First-principles data

| formula | symmetry | system | experiment | theory | result |
|---|---|---|---|---|---|
| BiSbTe3 | - | two-dimensional crystal | - | HSEsol | ionization potential (IP) 5.46 eV |
| high-temperature tetragonal niobium oxide phosphate | - | - | - | SevenNet-0+D3(BJ) (machine-learned potential) | enthalpy of formation -2.47 eV per atom |
| orthorhombic germanium(II) sulfide | No. 62 | two-dimensional crystal, 3L | bulk GeS (Pnma): smallest direct gap 1.6 eV (single crystal, room-temperature absorption) | PBE0@PBE | computed direct gap Eg,dir 2.694 eV |
| zinc germanium dinitride (ZnGeN2) | No. 160 | (11-20) surface plane, slab thickness = 6.4 Å | - | PBE+D3 | electron affinity (EA) 4.66 eV |